DFT results

According to rMS-RPBEl, GdTeCl [P4/nmm] has a volume of 26 Å3/atom.
According to MS2, rock-salt TaC [Fm-3m] has a volume of 11 Å3/atom. As measured, TaC (Fm-3m) has a volume of 11.04 Å³/atom (diffraction).
According to r2SCAN meta-GGA, CoAl₇ [P2/m] has a volume of 15 Å3/atom.
According to PET-OMat-S (machine-learned potential), wurtzite-derived Mg₂SbN₃ has a volume of 14 Å3/atom.
According to DFT (PBEsol), Mg₄CoPt₃Sb₄ [P-43m] has a volume of 20 Å3/atom.
At the DFT (PBEsol) level, Ag2CdGeSe3Te [Cm] (-0.8% biaxial strain in the (010) plane) shows a volume of 27 Å3/atom.
According to optB88-vdW, Hf3GeO8 [Immm] has a volume of 12 Å3/atom.
At the HSE12 level, CdZn₂SeS₂ [Cc] shows a volume of 23 Å3/atom.
According to r2SCAN+D4, BeCd3TeS3 [R3m] has a volume of 24 Å3/atom.
At the BEEF-vdW level, ReB2 [R-3m] shows a volume of 9 Å3/atom. When ReB2 (P63/mmc) is measured, the volume is 9.08 Å³/atom (diffraction).
At the PET-MAD-S 1.6 (machine-learned potential) level, Cu2HgGeTe2SSe [Cm] (-1.2% uniaxial strain along [001]) shows a volume of 25 Å3/atom.
According to GFN1-xTB (tight binding), InAlPAs [Pmm2] (+0.75% uniaxial strain along [001]) has a volume of 24 Å3/atom.